First-principles data

Mg4SeTe3 (P3m1), +0.5% biaxial strain in the (0001) plane | PBE | strain energy per atom 0.297 meV per atom | average of the two in-plane principal stresses (tension taken as positive) 0.306 GPa
BaCdC2O6 (R-3m), on the lattice of BaMgC2O6 | HSE06@PBE | calculated direct band gap 5.357 eV
Ni2SO (P4/mmm) | PBEsol (remark: doubtful) | lattice constant a 3.137 Å | lattice parameter c 4.374 Å | density ρ 6.382 g/cm³ | mean nearest-neighbour distance 2.187 Å
CdZn2STe2 (Cm) | r²SCAN | lowest zone-centre optic mode frequency (negative when imaginary) 44.92 1/cm
AlGaN2 (Pmma) | HSE06@PBE | calculated E_g 2.60 eV
Ge2BiGaTe5 (P3m1), +3% [1-100] uniaxial strain | LDA (remark: doubtful: the cells may differ in a second way, such as a distortion that only some of them made, so their differences needn't come from the stated change) | electronic DOS in a window of about ±0.2 eV centered on the Fermi energy 0.329 states/eV per atom
K6TiMn2F18 (P-3m1) | PBE+U | volume per atom 18.0 Å³/atom
lithium gallium oxide (LiGaO2) (Cmmm) | HSE06@PBE | calculated direct band gap 4.388 eV [measured: LiGaO2 (Pna21): optical gap 5.6 eV (at an unstated temperature, on a sample made by ion exchange)]
chalcopyrite magnesium silicon diphosphide | PW91 | elastic stiffness coefficient c33 76.94 GPa | elastic stiffness coefficient c44 48.82 GPa | Poisson's ratio ν_H in the Hill approximation 0.295 | aggregate compressional wave velocity V_P 7.194 km s⁻¹ | polycrystalline transverse sound velocity 3.879 km s⁻¹ | Debye characteristic temperature from elastic data 463.1 K
CoSb2O4 (P4_2/mbc) | r²SCAN | largest on-site spin moment 2.573 μB [measured: ordered moment 3.73 μB (for Co, neutron powder diffraction)]
WMoSe4, sheet | PBEsol | ionization energy 5.34 eV
TlTaO3 (Pbcm) | PBEsol | E_form -2.08 eV/atom
Cu2Sb2Se5, 2D sheet, in-plane ε_xx = ε_yy = -1% | vdW-DF-cx | E_vac − E_F 4.97 eV
HfGe2SiO8 (Pm), -1.6% biaxial strain in the (001) plane | r2SCANh | calculated E_g 3.50 eV
BiSH (P4/nmm) | PBE+D3 | m_h* (harmonic average over directions) 0.493 m_0
stannous oxide (SnO) (Pmn2_1) | HSE06 | calculated direct band gap 2.827 eV [measured: SnO (P4/nmm): smallest direct gap 2.5 eV]
Hf3MoC2N2 (P4mm) | PBE | E_form -1.01 eV/atom
SnS2, sheet | HSE06 | calculated E_g 2.46 eV
Cu3Al3N2F6 (P-4m2) | PET-MAD-S 1.6 (machine-learned potential) | volume per atom 10.3 Å³/atom
ordered Al0.5In0.5N (P3m1), lattice parameters set to AlGaN2 values | MACE-MPA-0+D3(BJ) (machine-learned potential) | Hill-averaged shear modulus G_H 43.96 GPa | E_VRH 125.6 GPa | elastic stiffness coefficient c11 360.6 GPa | elastic stiffness coefficient c12 240.2 GPa | elastic stiffness coefficient c13 241.1 GPa | elastic stiffness coefficient c33 503.9 GPa
RbGaCrO4 (Imm2) | r²SCAN | largest on-site spin moment 1.890 μB
Ru2NiCu (R-3m) | PET-OMat-S (machine-learned potential) (remark: without LO-TO splitting) | highest optical phonon frequency at Γ 255 1/cm
VCoB2 (I-4m2), under 5 GPa pressure | PBEsol | lattice constant a 2.939 Å | lattice parameter c 15.00 Å | density ρ 6.740 g/cm³ | mean nearest-neighbour distance 1.948 Å | minimum first-shell distance around Co 2.029 Å | longest Co bond length in the first coordination shell 2.125 Å
Pb5CdTe6 (C2/m), +4.5% uniaxial strain along [010], other dimensions held | PBE | mean nearest-neighbour distance 3.164 Å | minimum first-shell distance around Cd 3.017 Å | longest Cd bond length in the first coordination shell 3.257 Å